First-principles data

- monoclinic samaria, at the r²SCAN equilibrium geometry: r²SCAN0 (remark: 4f levels left out) calculated minimum direct band gap 6.48 eV [lab value: Sm2O3 (B-form, C2/m): optical gap = 5.04 eV (film, 298 K, UV absorption edge)]
- α-Sn₂Pd: DFT (r2SCAN) cell volume per atom 22 A^3/atom [lab value: volume = 21.37 Å³/atom (diffraction)]
- Bi₂Mg₂Ca [P-3m1, #164], geometry: r2SCAN-rVV10: r²SCAN0 calculated minimum direct band gap 2.03 eV
- Tl2TeI6 [P21/c]: PBE+D3 ΔEf -0.4 eV/atom
- iridium diselenide [Pnma, #62]: B3LYP cell volume per atom 21 A^3/atom [lab value: volume = 19.35 Å³/atom (diffraction)]
- rock-salt LiCl [Fm-3m]: B3LYP a 5.177 Å [lab value: a = 5.14 Å (rock-salt, 323 K, salt in PDMS foam, dry N2, partly dehydrated, in situ XRD)]
- sodium oxide [Fm-3m, #225]: vdW-DF2 cell volume per atom 15 A^3/atom [lab value: volume = 14.25 Å³/atom (diffraction)]
- Ti₄CdCu₃O₁₂ [Im-3, #204]: hybrid DFT (HSE06) calculated electronic band gap 3.3 eV
- rock-salt sodium iodide: DFT (r2SCAN) calculated electronic band gap 4.5 eV [lab value: band gap = 5.8 eV]
- chalcopyrite-type zinc tin phosphide: HSE06+D3 calculated electronic band gap 1.9 eV [lab value: band gap = 1.45 eV (chalcopyrite)]
- LuIr2 [Fd-3m]: PET-OMATPES (a learned potential that was trained on r²SCAN), at its own relaxed structure and not DFT's ΔEf -0.9 eV/atom
- monoclinic bismuth manganite [C2/c, #15]: revPBE+D3 cell volume per atom 12 A^3/atom
- perite BiPbO₂Cl, at the r²SCAN equilibrium geometry: r²SCAN with independent particles and HSE06's gap, where absorption reaches 1 per μm calculated optical bandgap 3.21 eV [lab value: optical gap = 2.45 eV (at an unstated temperature, by diffuse reflectance, on a powder)]
- Th3P4-type La₃S₄: rVV10 bulk elastic modulus 77 GPa [lab value: bulk modulus = 74 GPa]
- YCd₄O₁₀B₃ [Cm, #8]: DFT (PBEsol) calculated electronic band gap 2.0 eV
- rock-salt strontium oxide: optB88-vdW bulk elastic modulus 92 GPa [lab value: bulk modulus = 88 GPa (ultrasonic pulse-echo)]
- Nd₃Te₄ [I-43d, #220]: SCAN (remark: 4f moments left out) magnetization M 0.0 μ_B/atom
- chalcopyrite zinc germanium phosphide [I-42d, #122]: r²SCAN+rVV10 ΔEf -0.3 eV/atom [lab value: formation enthalpy = -96.7 kJ/mol]
- Cs2SO4 [Pnma]: hybrid DFT (HSE06) ΔEf -1.9 eV/atom [lab value: formation enthalpy = -339.38 kcal/mol (298 K)]
- cubanite (CuFe2S3) [Pnma]: OFR2 a 6.182 Å, b-axis lattice constant 10.845 Å, lattice constant c 6.294 Å [lab value: a = 6.234, b = 11.12, c = 6.468 Å (diffraction, on the paper's own axes)]
- tetragonal germania: r²SCANh cell volume per atom 9 A^3/atom [lab value: volume = 9.20 Å³/atom (diffraction)]
- LiF [Fm-3m]: BLYP highest Γ phonon frequency (with NAC) 612 cm^-1, ωLO(Γ) 612 cm^-1 [lab value: zone-centre LO phonon = 659 cm⁻¹ (NaCl type)]
- InTi₂C MAX phase: RPBE (remark: the same as without the splitting, since it is a metal in RPBE) highest Γ phonon frequency (with NAC) 609 cm^-1
- chalcostibite copper antimony disulfide [Pnma, #62]: RPBE cell volume per atom 22 A^3/atom [lab value: volume = 20.69 Å³/atom (diffraction)]